Computed values

Compound  Space group  Case  Functional  Remark  Result  expt.
manganese molybdate  P2/c, No. 13  Ta_{Mo}, 1 in every 4 substituted  DFT-LDA  not the ground state  unit-cell parameter a 4.442 angstrom; lattice parameter b 5.416 angstrom; c 4.799 angstrom; average bond length at the dopant site (6 nearest neighbors) 1.975 angstrom; relative change in mean atomic volume 1.011 %  -
ScTiN2  Pmmn  -  DFT (PBE)  -  unit-cell parameter a 3.081 angstrom; lattice parameter b 4.382 angstrom; c 6.198 angstrom; ρ 4.797 g/cm³; average nearest-neighbor distance 2.150 angstrom; minimum nearest-neighbour distance 2.128 angstrom  -
CuPt-ordered In₀.₅Ga₀.₅P  R3m, No. 160  -  DFT (PBEsol)  -  unit-cell parameter a 3.974 angstrom; c 19.99 angstrom; ρ 4.493 g/cm³; average nearest-neighbor distance 2.336 angstrom; minimum nearest-neighbour distance 2.198 angstrom  -
MgSnBi₂  R3m, No. 160  -  DFT (PBE)  -  unit-cell parameter a 4.844 angstrom; c 22.68 angstrom  -
magnesium metavanadate  C2/m, No. 12  -  DFT (PBEsol)  -  unit-cell parameter a 9.872 angstrom; lattice parameter b 3.461 angstrom; c 7.001 angstrom; ρ 3.116 g/cm³; average nearest-neighbor distance 1.737 angstrom; lattice angle β of the conventional cell 98.07 deg  a = 9.296, b = 3.5, c = 6.741 Å (monoclinic brannerite-type, powder XRD, on the paper's own axes)
WMoTe4  Pmmn  -  rVV10  -  unit-cell parameter a 3.599 angstrom; lattice parameter b 14.23 angstrom; c 6.235 angstrom; ρ 8.217 g/cm³; average nearest-neighbor distance 2.766 angstrom; average interlayer spacing 7.117 angstrom  -
R8 germanium  -  -  DFT (PBE)  -  unit-cell parameter a 10.02 angstrom; c 5.971 angstrom  -
ordered Ga₀.₂₅Al₀.₇₅As  Cc, No. 9  -  DFT (PBEsol)  -  unit-cell parameter a 13.91 angstrom; lattice parameter b 8.029 angstrom; c 6.953 angstrom; ρ 4.087 g/cm³; average nearest-neighbor distance 2.457 angstrom; lattice angle β of the conventional cell 109.5 deg  -
B1 hafnium nitride  -  -  DFT (PBE)  -  unit-cell parameter a 4.549 angstrom; ρ 13.58 g/cm³; average nearest-neighbor distance 2.275 angstrom; avg. distance from N to its 6 NNs 2.275 angstrom  a = 4.525 Å, density 13.94 g/cm³ (cubic, theoretical density)
cubic perovskite barium zirconate  -  Ni_{Zr}, 1 in every 7 substituted  DFT-LDA  -  unit-cell parameter a 4.106 angstrom; average bond length at the dopant site (6 nearest neighbors) 1.924 angstrom; relative change in mean atomic volume -3.932 %  -
Ru₂Ir  P3̄m1, No. 164  -  DFT (PBEsol)  -  unit-cell parameter a 2.675 angstrom; c 6.572 angstrom; ρ 16.08 g/cm³; average nearest-neighbor distance 2.641 angstrom; minimum nearest-neighbour distance 2.624 angstrom  -
VSSe  P6₃mc, No. 186  Cl_{S}, 1 in every 8 substituted  PBE+D3(BJ)  -  unit-cell parameter a 3.228 angstrom; c 11.88 angstrom; average bond length at the dopant site (3 nearest neighbors) 2.456 angstrom; relative change in mean atomic volume 1.758 %  -
YSc₃InN₅  Cm, No. 8  -  DFT-LDA  -  unit-cell parameter a 10.60 angstrom; lattice parameter b 3.230 angstrom; c 7.900 angstrom; ρ 5.736 g/cm³; average nearest-neighbor distance 2.210 angstrom; avg. distance from In to its 6 NNs 2.323 angstrom  -
ordered Ga₀.₅Al₀.₅N  P3m1, No. 156  -  DFT (PBE)  -  unit-cell parameter a 3.172 angstrom; c 5.143 angstrom; ρ 4.623 g/cm³; average nearest-neighbor distance 1.922 angstrom; minimum nearest-neighbour distance 1.908 angstrom  -
Li2CdSiO4  Pmm2  -  DFT (PBEsol)  -  unit-cell parameter a 2.836 angstrom; lattice parameter b 3.592 angstrom; c 7.308 angstrom; ρ 4.871 g/cm³; average nearest-neighbor distance 1.885 angstrom; avg. distance from Li to its 4 NNs 1.967 angstrom  -
Hf  -  (10-10) film, about 11 Å thick  DFT (PBE)  -  unit-cell parameter a 3.201 angstrom; lattice parameter b 5.054 angstrom; average nearest-neighbor distance 3.102 angstrom; thickness excluding van der Waals radii 9.077 angstrom  -